compound & space group & experiment & functional & remark & cell volume per atom [Å3/atom] \\
\hline
Si₅GeC₄ & Imm2, no. 44 & - & DFT (PBEsol) & - & 11.8 \\
Ba₂MgBi₂ & Cmc2₁, no. 36 & - & DFT (PBEsol) & - & 38.9 \\
InGe & P4/mmm, no. 123 & - & PET-MAD-S 1.6 (machine-learned potential) & - & 22.0 \\
MgCdTe2 & Pmc21 & - & DFT (PBEsol) & - & 33.8 \\
CaY2Cu & P4/mmm & - & PET-OMAD-S (machine-learned potential) & - & 27.4 \\
Ce₆Ge₃Br₄Cl₂ & C2/m, no. 12 & - & r2SCAN+D3(BJ) & - & 30.4 \\
AgAuIn₂Sn₂ & P4̄m2, no. 115 & - & DFT (PBEsol) & - & 24.1 \\
GaAl₃As₃Bi & R3m, no. 160 & - & DFT (PBEsol) & - & 24.8 \\
ZnGeP₂ & C2, no. 5 & ZnGeP2 (I-42d): volume 20.05 Å³/atom (diffraction) & HSE06 hybrid DFT & - & 20.1 \\
CePdIn4 & Cmcm & - & PET-OMat-S (machine-learned potential) & - & 24.6 \\
Hf₆PdRhCo₂Cu₂Al₆ & P6̄, no. 174 & - & r2SCAN meta-GGA & - & 16.0 \\
Zr₂N₂O & I4/mmm, no. 139 & - & HSE06 hybrid DFT & - & 17.6 \\
α-LiGaO2 & R-3m & LiGaO2 (Pna21): volume 10.75 Å³/atom (diffraction) & SevenNet-0 (machine-learned potential) & - & 9.2 \\
CdZnTe₂ & Pmc2₁, no. 26 & - & DFT (PBEsol) & - & 31.0 \\
MgSeO₄ & I4̄, no. 82 & - & DFT (PBEsol) & - & 18.6 \\
Sc3Pd2Al4 & P-6 & - & HSE06 hybrid DFT & - & 17.9 \\
LaPdIn & P-62m & - & PET-OMat-S (machine-learned potential) & - & 24.7 \\
CoPd3Ni3 & R3m & - & EAM (force field) & - & 12.9 \\
Sc₂Ag₂Ti₂Se₅S₃ & Cm, no. 8 & - & PET-OMAD-S (machine-learned potential) & - & 21.6 \\
LiNbO3-type ZnGeO₃ & R3c, no. 161 & - & DFT-LDA & - & 9.4 \\
rock-salt HgTe & - & HgTe (F-43m): volume 33.70 Å³/atom (diffraction) & MS2 & - & 26.9 \\
Fr₄HgP₂ & C2/m, no. 12 & - & DFT (PBEsol) & doubtful: it relaxed to a cell whose proportions differ from the given one's by over 8% & 44.7 \\
LaPtPdIn & P6₃mc, no. 186 & - & DFT (PBEsol) & - & 21.3 \\
In₃Ga₃PAs₅ & P1, no. 1 & - & r2SCAN meta-GGA & - & 25.0 \\
Cd4Zn6Te3SSe6 & Pm & - & DFT (PBEsol) & - & 25.9 \\
AgCoTe₂ & R3̄m, no. 166 & - & DFT (PBEsol) & - & 23.7 \\
TiNb₃C₂P₂ & P3m1, no. 156 & - & DFT (PBEsol) & - & 13.0 \\
Nb₃N₂ & R3̄c, no. 167 & - & r2SCAN meta-GGA & - & 12.4 \\
AgCu & P2₁/m, no. 11 & - & r2SCAN meta-GGA & - & 14.5 \\
Cs2NaLi2Br5 & C2/m & - & HSE06 hybrid DFT & - & 33.2 \\
SrCaPb₂Te₄ & P2/m, no. 10 & - & r2SCAN meta-GGA & - & 35.3 \\
SrSnO₃ & R3̄c, no. 167 & SrSnO3 (Pnma): volume 13.07 Å³/atom (diffraction) & DFT (PBEsol) & - & 13.2 \\